| formula | space group | case | functional | remark | magnetic moment [μB/atom] | experiment |
|---|---|---|---|---|---|---|
| La2NiSnO6 | P4/mmm | - | DFT-PBEsol | - | 0.1 | - |
| Fe<sub>3</sub>Cu<sub>3</sub>Se<sub>4</sub> | Cm | - | revTPSS | - | 0.7 | - |
| Ti2W2C3N | Fmm2 | - | DFT-PBE | - | 0.1 | - |
| monoclinic MnCoCl2Br2 | #12 | - | DFT-PBE | not the ground state | 1.3 | - |
| Fe3O5 | Amm2 | +4.5% shear strain between [010] and [100] | DFT-PBE | - | 0.8 | - |
| Cu<sub>2</sub>CdSnO<sub>4</sub> | P-3m1 | +1% biaxial strain in the (10-10) plane | DFT-PBE | - | 0.1 | - |
| Heusler MnFe<sub>2</sub>Al | - | on the lattice of VFe2Al | DFT-r2SCAN | - | 1.6 | unstrained MnFe2Al (Fm-3m): saturation moment per atom 0.295 μB (spontaneous magnetisation) |
| CoCu | P-6m2 | - | DFT-PBEsol | - | 0.8 | - |
| MnBi<sub>2</sub>Te<sub>4</sub> | R-3m | -3% uniaxial strain along [11-20] | DFT (LDA) | - | 0.7 | - |
| chromium nitride (CrN) | I4/mmm | at 5 GPa | DFT-HSE06 | - | 0.0 | - |
| Mg<sub>4</sub>Fe<sub>6</sub>O<sub>13</sub> | Fmm2 | - | DFT-r2SCAN | - | 0.0 | - |
| MnZn3 | Pm-3m | - | WC | not the ground state | 0.6 | - |
| molysite (FeCl3) | R-3 | - | HSEsol | not the ground state | 1.2 | - |
| CrOBr | - | sheet, +3% biaxial strain in its plane | PBE+U | - | 1.0 | - |
| HfTa<sub>2</sub>TiO<sub>8</sub> | Pm | at 8 GPa | DFT-HSE06 | - | 0.2 | - |
| bismuth ferrite (BiFeO<sub>3</sub>) | Pm-3m | - | revPBE | - | 0.6 | BiFeO3 (perovskite): saturation moment per atom 0.01 μB (in a saturating field, 5 K, weak ferromagnetism of canted antiferromagnet, epitaxial film, SQUID magnetometry) |